Computed values

NaAlBiSb3 (space group Pnma) by r2SCAN+rVV10 => K0 26 GPa
PbPtSe3 (space group P21/m) by r2SCAN+rVV10 => K0 44 GPa
Ni3PtSi4 (space group No. 11) by r2SCAN => K0 184 GPa
ordered Zr0.5Ti0.5O2 (space group No. 13) by r2SCAN => K0 202 GPa [experiment: Zr0.5Ti0.5O2 (columbite-type (alpha-PbO2), disordered cations, Pbcn): bulk modulus 144 GPa (ceramic, 300 K, high-pressure x-ray diffraction)]
NbSI3 (space group No. 33) by r2SCAN+D4 => K0 11 GPa
LuTi2B4C (space group R-3m) by r2SCAN => K0 225 GPa
FeNi8 (space group No. 12) by r2SCAN => K0 216 GPa
Ta2Mo4C3N3 (space group No. 189) by r2SCAN => K0 361 GPa
ordered SiTe0.5S1.5 (space group No. 4) by r2SCAN+rVV10 => K0 15 GPa
LiTa8W4N16 (space group No. 123) by r2SCAN => K0 331 GPa
SrMg3Ga2 (space group No. 191) by r2SCAN => K0 41 GPa
2H-LiTaS2 (space group P63/mmc) by r2SCAN => K0 92 GPa
MnTi2O6 (space group P42/mnm) by r2SCAN+U => K0 236 GPa
In3Br4 (space group No. 221) by r2SCAN+rVV10 => K0 27 GPa
SrTi(BO3)2 (space group R-3) by r2SCAN => K0 120 GPa
Mn6Fe7 (space group No. 166) by r2SCAN => K0 117 GPa
3R-MoTe2 by r2SCAN+rVV10 => K0 39 GPa [experiment: MoTe2 (P63/mmc): bulk modulus 39.4 GPa (by x-ray diffraction under pressure, on a powder)]
RuGe (space group No. 62) by r2SCAN => K0 201 GPa
K5CaCu5O6 (space group No. 12) by r2SCAN+U => K0 43 GPa
Cu3In7 (space group No. 229) by r2SCAN => K0 65 GPa
WP (space group No. 187) by r2SCAN => K0 255 GPa
Hg4Ga2Te6IBr (space group Cm) by r2SCAN+rVV10 => K0 23 GPa
Cu14Zn9Si3 (space group No. 160) by r2SCAN => K0 139 GPa
Mg3VSe4 (space group No. 221) by r2SCAN+rVV10 => K0 71 GPa
CdSb2 (space group No. 14) by r2SCAN+rVV10 => K0 38 GPa
KTlSe (space group No. 156) by r2SCAN+rVV10 => K0 19 GPa
LuAgMg2S4 (space group No. 65) by r2SCAN => K0 78 GPa
Cs2InGaTe4 (space group C2/c) by r2SCAN+rVV10 => K0 20 GPa
Si2O3Se (space group No. 46) by r2SCAN+rVV10 => K0 28 GPa
TiSn6O8 (space group No. 14) by r2SCAN => K0 31 GPa
Sc8C3S5 (space group R-3m) by r2SCAN => K0 124 GPa
rock-salt InSe (space group Fm-3m) by r2SCAN+rVV10 => K0 61 GPa [experiment: bulk modulus 51.2 GPa (rock-salt, high-pressure phase, equation of state extrapolated to zero pressure, powder XRD)]